Calculated properties

1. TiNb3S8 (R3m, rhombohedral): DFT-r2SCAN magnetic moment 0.25 μ_B/atom
2. FeTaF6 (Fm-3m, cubic), +2% uniaxial strain along [001]: DFT-r2SCAN magnetic moment 0.38 μ_B/atom
3. Ba2SrRuO6 (I4/m, tetragonal), -0.5% biaxial strain in the (001) plane: DFT-r2SCAN (remark: not the ground state) magnetic moment 0.20 μ_B/atom
4. TiWS2Te2 (P-6m2), +2% uniaxial strain along [11-20]: optB88-vdW (remark: doubtful: the cells may be in different spin or electronic states, so their differences needn't come from the stated change) magnetic moment 0.03 μ_B/atom
5. Au2MnGeS4 (I-4): DFT (LDA) magnetic moment 0.00 μ_B/atom
6. α-AuO2F6: rev-vdW-DF2 magnetic moment 0.11 μ_B/atom
7. 1T-VSe2, +1.6% biaxial strain in the (0001) plane, other dimensions held: r2SCAN+D3(BJ)+SOC magnetic moment 0.36 μ_B/atom
8. SrTbZn2Ga2 (P-3m1, trigonal): DFT-HSE06 magnetic moment 1.02 μ_B/atom
9. MnCoPtNi (P-1, triclinic): DFT (LDA) magnetic moment 1.26 μ_B/atom
10. HfFe5 (F-43m, cubic), at 2.5 GPa: r2SCAN+rVV10 magnetic moment 1.94 μ_B/atom
11. CsCl-type MnPd, +3.6% shear strain between [110] and [001]: DFT-r2SCAN (remark: not the ground state) magnetic moment 2.29 μ_B/atom
12. MnZnS2 (P-4m2, tetragonal): MGGAC magnetic moment 0.00 μ_B/atom
13. Sr2Pd2Mn2SiGe3 (C2, monoclinic): DFT-HSE06 magnetic moment 0.82 μ_B/atom
14. Ba2CoSbO6 (Fm-3m, cubic): LDA+U (remark: not the ground state) magnetic moment 0.40 μ_B/atom
15. La2NiPdMn2Ge4 (C222, orthorhombic): DFT-r2SCAN magnetic moment 0.82 μ_B/atom
16. Sm2ZnIn (P4/mmm, tetragonal): DFT-PBEsol magnetic moment 3.01 μ_B/atom
17. Co2B (C2/m): r2SCAN+rVV10 magnetic moment 0.85 μ_B/atom; vs experiment: Co2B (Al2Cu type, I4/mcm): saturation moment per atom = 0.507 μB (bulk magnetic measurements)
18. LiFeCl6 (P-1, triclinic): M08-SO magnetic moment 0.00 μ_B/atom
19. CaTiZnGa (F-43m, cubic): r2SCAN+SOC magnetic moment 0.34 μ_B/atom
20. CsCl-type CoSi (Pm-3m): DFT (LDA) magnetic moment 0.09 μ_B/atom
21. Fe2CoZn (P4mm, tetragonal): DFT-PBEsol magnetic moment 1.52 μ_B/atom
22. FeMn4Ge3 (P4/mmm, tetragonal): DFT-PBEsol magnetic moment 0.91 μ_B/atom; vs experiment: Mn0.8Fe0.2Ge0.6 (alloy, P63/mcm): saturation moment per atom = 1.312 μB (Sucksmith balance)
23. Ni6AlSi (P4/mmm, tetragonal): DFT (LDA) magnetic moment 0.00 μ_B/atom
24. TiVNi2Si4 (P4/mmm, tetragonal): optB86b-vdW magnetic moment 0.09 μ_B/atom